## MgV2O6 [Amm2, orthorhombic]
DFT (r2SCAN) results
strongest Raman line: 732 cm-1
strongest Raman line percent of area: 25
strongest Raman line efficiency: 210 ×10⁻⁹ per cm per sr
total Raman efficiency: 830 ×10⁻⁹ per cm per sr
mean electronic permittivity: 3.38

## Mg2WO5 [Cmcm, orthorhombic], conduction electrons
r2SCAN + SOC results
Seebeck coefficient at 300 K (doping 1e+18 per cm³): -555 μV/K
Seebeck coefficient at 300 K (doping 1e+19 per cm³): -358 μV/K
Seebeck coefficient at 300 K (doping 1e+20 per cm³): -174 μV/K
Seebeck coefficient at 300 K (doping 1e+21 per cm³): -50 μV/K

## GaAlO3 [R32, rhombohedral], Ga 2p core electrons, reference: gallium, in space group 64
DFT (r2SCAN) results
binding energy from the valence band top: 1115.28 eV
binding energy shift: -1.12 eV
initial state part of the shift: -3.44 eV
screening part of the shift: 2.32 eV

## LaCu2GaSi [P4/nmm, tetragonal]
DFT (r2SCAN) results
resistivity at 300 K (a): 16 μΩ cm
resistivity at 300 K (c): 22 μΩ cm

## CsMn4Cl9 [I41/a, tetragonal]
r2SCAN+U+rVV10 results
isochoric specific heat at 298 K: 0.493 J/(g K)

## ilmenite-type NiMnO3
r2SCAN+U results
compliances at 0 K (S11 + S12): 2.55 1/TPa
compliances at 0 K (S13): -1.06 1/TPa
compliances at 0 K (S33): 4.19 1/TPa

## ZnMn2F6 [P42/mnm, tetragonal]
r2SCAN+U results
theoretical band gap: 3.36 eV

## SrZnBi2 [I4/mmm, tetragonal], conduction electrons
r2SCAN + SOC results
remark: The undoped crystal's own electrons and holes change the coefficient by 10 μV/K or more up to 10²⁰ per cm³ at 300 K, up to 10²¹ at 600 K and up to 10²¹ at 900 K, and the second set's often at heavier doping and lower temperature too. Those values hang on the overlap, and on giving electrons and holes the same relaxation time. r2SCAN can close a real gap. HSE06 gives these bands no gap
Seebeck coefficient at 600 K (doping 1e+18 per cm³): -46 μV/K
Seebeck coefficient at 600 K (doping 1e+19 per cm³): -48 μV/K
Seebeck coefficient at 600 K (doping 1e+20 per cm³): -59 μV/K
Seebeck coefficient at 600 K (doping 1e+21 per cm³): -74 μV/K

## MgHg2Se2S [Cmc21, orthorhombic]
r2SCAN + SOC results
remark: The undoped crystal's own electrons and holes change the coefficient by 10 μV/K or more up to 10¹⁸ per cm³ at 900 K, and the second set's often at heavier doping and lower temperature too. Those values hang on the gap, and on giving electrons and holes the same relaxation time. r2SCAN usually makes a gap too narrow. HSE06 gives these bands a gap of 1.21 eV
undoped Seebeck coefficient (600 K): -527 μV/K
undoped Seebeck coefficient (900 K): -356 μV/K

## defect chalcopyrite ZnIn2Te4
r2SCAN+rVV10 results
highest phonon frequency: 194 cm-1
highest longitudinal phonon frequency at gamma: 194 cm-1
mean phonon frequency: 112 cm-1
Debye temperature of the mean phonon frequency: 215 K
widest phonon gap: 16 cm-1
zero point energy: 20.8 meV/atom

## SbP5 [Cm], at 300 K
r2SCAN+rVV10 results
lattice thermal conductivity (a): 2.9 W/(m K)
lattice thermal conductivity (b): 17 W/(m K)
lattice thermal conductivity (c): 1.1 W/(m K)

## BaCa6O(PO4)4 [R-3m, rhombohedral], holes
HSE06 + SOC results
remark: The holes are so heavy that they may hop rather than move in bands, which the calculation assumes
Seebeck coefficient at 600 K (doping 1e+18 per cm³): 819 μV/K
Seebeck coefficient at 600 K (doping 1e+19 per cm³): 621 μV/K
Seebeck coefficient at 600 K (doping 1e+20 per cm³): 422 μV/K
Seebeck coefficient at 600 K (doping 1e+21 per cm³): 217 μV/K

## VO2F [Cc]
DFT (r2SCAN) results
strongest Raman line: 187 cm-1
strongest Raman line percent of area: 29
strongest Raman line efficiency: 5800 ×10⁻⁹ per cm per sr
total Raman efficiency: 20000 ×10⁻⁹ per cm per sr
mean electronic permittivity: 4.88

## ScFe6Sn4Ge2 [P6/mmm, hexagonal]
DFT (r2SCAN) results
sizes of spin moments (with spin-orbit coupling, Fe): 2.62 μB

## O3-LiCoO2
r2SCAN+U results
remark: without LO-TO splitting
highest zone-center phonon: 616 cm-1
experiment: highest zone-centre phonon 594 cm⁻¹ (powder, Raman mapping)

## ordered PbZr0.5Ti0.5O3 [R3m, rhombohedral], Zr 3d5/2 core electrons
hybrid DFT (HSE06) results
binding energy from the valence band top: 178.22 eV